Calculations on AlGaF$_{6}$ (space group R$\bar{3}$) with PBE+D3 yield an average volume per atom of 11.1 Å3/atom.

With DFT (r2SCAN), we obtain for MoPO5 (space group No. 85) a net spin moment of 0.14 Bohr magnetons per atom.

Calculations on CdHgSeTe (space group R3m) with WC (remark: doubtful: it includes the strain energy of another functional's geometry) yield a formation energy per atom of -0.29 eV atom⁻¹.

Calculations on Mo$_{2}$SSe$_{3}$ (space group P$\bar{3}$m1) ((0001) plane strained biaxially by -0.8%) with PBE+D3(BJ) yield a strain energy per atom of 1.969 meV/atom and an average of the two in-plane principal stresses (tension taken as positive) of -1.935 GPa.

With DFT (PBEsol), we obtain for Ni$_{4}$MgPb (space group P$\bar{6}$m2) (external pressure of 10 GPa) an average DOS within approximately ±0.2 eV of the Fermi level of 0.630 states/eV per atom.

Calculations on Sc$_{2}$GaAlO$_{6}$ (space group Cm) with optB88-vdW yield a calculated VBM–CBM gap of 2.80 eV.

With DFT (PBE), we obtain for NiFe (space group Pm-3m) an average DOS within approximately ±0.2 eV of the Fermi level of 1.570 states/eV per atom, a degree of spin polarisation around E$_{F}$ of -80.84 %, a highest spin moment of any atom of 2.804 μB and an energy difference ΔE with respect to the C2/m phase of 88.62 meV/atom. Experimentally, Fe0.5Ni0.5 (alloy, Fm-3m) has an ordered moment of 2.6 μB (for Fe, neutron diffraction and magnetometry).

Calculations on Sn$_{2}$GeSi$_{5}$ (space group Cm) with MACE-MPA-0 (machine-learned potential) yield a lowest zone-center optical phonon frequency (negative if imaginary) of 70.63 cm⁻¹.

With DFT (PBE), we obtain for ScCo$_{4}$Si (space group P$\bar{6}$m2) ((0001) plane strained biaxially by +2.4%) a net spin moment of 0.69 Bohr magnetons per atom.

Calculations on In$_{2}$GaAl$_{3}$As$_{6}$ (space group Cm) ((010) plane strained biaxially by +2%) with HSE06@PBE yield a calculated VBM–CBM gap of 0.79 eV.

Calculations on La$_{3}$Ti$_{2}$N$_{3}$O$_{4}$ (space group I$\bar{4}$m2) with DFT (LDA) yield an average electron effective mass of 0.39 m_e.

With DFT (PBEsol), we obtain for MgZn$_{2}$S$_{2}$Se (space group P3m1) a bulk modulus of 66 GPa.

Calculations on Ta$_{3}$SbO$_{10}$ (space group Pm) with PET-OMAD-S+D3(BJ) (machine-learned potential) yield an average volume per atom of 13.7 Å3/atom.

With DFT (PBE), we obtain for Ga$_{2}$AlPAs$_{2}$ (space group I$\bar{4}$m2) ((001) plane strained biaxially by +1%) (remark: without LO-TO splitting) a highest Γ-point phonon frequency of 371 cm⁻¹.

Calculations on KMg7 (space group P-6m2) with DFT (PBEsol) yield an average volume per atom of 26.0 Å3/atom.

With mBJ, we obtain for Cd2Zn5O7 (space group R3m) an average electron effective mass of 0.33 m_e.

With DFT (PBEsol), we obtain for dolomite-type SrB$_{2}$SnO$_{6}$ ((0001) plane strained biaxially by +3%) a calculated VBM–CBM gap of 3.31 eV.

With GFN1-xTB (tight binding), we obtain for Ga$_{6}$AsN$_{5}$ (space group P31m) ((0001) plane strained biaxially by -0.8%) a strain energy per atom of 1.101 meV/atom and an average of the two in-plane principal stresses (tension taken as positive) of -1.565 GPa.

Calculations on MgCdZn$_{2}$Te$_{4}$ (space group Cm) ((001) plane strained biaxially by +1.5%) with DFT (LDA) yield an average volume per atom of 30.6 Å3/atom.

Calculations on Pd$_{2}$Si (space group Pnnm) with DFT (r2SCAN) yield an average DOS within approximately ±0.4 eV of the Fermi level of 0.410 states/eV per atom.

With hybrid DFT (HSE06), we obtain for a two-dimensional (2D) nanosheet of HfZrSn$_{2}$Se$_{8}$ (uniaxial strain ε$_{xx}$ = -2.4%, x ∥ shortest lattice vector) (remark: doubtful: the step to a band edge, which was taken from another method's bands, may not hold here) an electron work function of 6.10 eV.

With DFT (PBEsol), we obtain for Hf4ZrN5 (space group R-3m) (-1.5% biaxial strain in the (0001) plane) an average DOS within approximately ±0.2 eV of the Fermi level of 0.310 states/eV per atom, a strain energy per atom of 8.059 meV/atom and an average of the two in-plane principal stresses (tension taken as positive) of -7.520 GPa.

Calculations on Ge$_{3}$Si$_{2}$C$_{3}$ (space group Pm) with PBE+D3 yield a calculated VBM–CBM gap of 0.00 eV.

With DFT (r2SCAN), we obtain for In5P3As2 (space group R3m) a calculated VBM–CBM gap of 0.56 eV. In experiments on In5P3As2 (alloy, F-43m), the band gap is 0.93 eV (film, 4 K, photoluminescence).